Computed values

* tetragonal BaPbZr2O6 (I4mm, tetragonal), in the BaPbTi2O6 lattice: DFT-PBEsol harmonic mean of the directional hole effective masses 0.752 m₀
* α-CsPbBr3: DFT-PBEsol harmonic mean of the directional hole effective masses 0.136 m₀; vs lab value: CsPbBr3 (Pnma): hole mass 0.24 m_e (single crystal, angle-resolved photoelectron spectroscopy)
* monoclinic Bi2TaSbO8 (Cm, monoclinic), ε_biax = +0.75% in the (010) plane: DFT-PBEsol harmonic mean of the directional hole effective masses 1.477 m₀, strain energy per atom 0.359 meV per atom, ⟨σ∥⟩ (tension positive) 0.807 GPa
* cubic CsAu (Pm-3m, cubic), [111] axis strained uniaxially by -1.5%: DFT-r2SCAN harmonic mean of the directional hole effective masses 0.136 m₀
* vacancy-ordered double perovskite Cs2SnCl6: DFT-PBE (remark: doubtful) harmonic mean of the directional hole effective masses 2.283 m₀
* rhombohedral ZnGeTi2O6 (R3, rhombohedral): PBEsol+U harmonic mean of the directional hole effective masses 3.784 m₀
* rhombohedral ordered Cs0.75Rb1.25O (R3m, rhombohedral): DFT-r2SCAN (remark: doubtful) harmonic mean of the directional hole effective masses 5.440 m₀
* InAl3O6 (Cm): DFT-PBE harmonic mean of the directional hole effective masses 5.545 m₀
* tetragonal Rb3TiF7 (P4/mbm, tetragonal), [100] axis strained uniaxially by -1%: DFT-PBE (remark: doubtful: the differences between the cells may be largely numerical noise or rounding) harmonic mean of the directional hole effective masses 5.001 m₀
* orthorhombic Pd3Nb2Se8 (Pbam, orthorhombic), ε_biax = +1% in the (001) plane: DFT-r2SCAN harmonic mean of the directional hole effective masses 0.765 m₀, strain energy per atom 0.426 meV per atom, ⟨σ∥⟩ (tension positive) 0.423 GPa
* monoclinic YScTaNbO8 (P2, monoclinic), [001] axis strained uniaxially by -1.2%: DFT-PBEsol harmonic mean of the directional hole effective masses 1.859 m₀, strain energy per atom 1.220 meV per atom, uniaxial normal stress (compression negative) -2.566 GPa
* vacancy-ordered double perovskite Cs2PtCl6, under uniaxial strain of +1% in the [111] direction, other dimensions fixed: DFT-PBEsol harmonic mean of the directional hole effective masses 3.321 m₀, strain energy per atom 0.068 meV per atom, uniaxial normal stress (compression negative) 0.212 GPa
* W3MoSe8 (Imm2), -3% uniaxial strain along [001]: rVV10 harmonic mean of the directional hole effective masses 1.000 m₀, strain energy per atom 10.34 meV per atom, uniaxial normal stress (compression negative) -5.259 GPa
* tetragonal BaSrTi2O6 (P4/mmm, tetragonal): DFT-PBEsol (remark: doubtful) harmonic mean of the directional hole effective masses 1.149 m₀
* ScBiSb2Se2Te4, two-dimensional (2D) nanosheet, uniaxial Δa/a0 = +3% at fixed transverse dimensions, with a the shortest lattice vector: DFT-PBE harmonic mean of the directional hole effective masses 1.007 m₀, strain energy per atom 5.024 meV per atom, uniaxial membrane stress (negative in compression) 1.712 N/m
* Al4Se3S (P3m1): PBE+D3(BJ) harmonic mean of the directional hole effective masses 0.451 m₀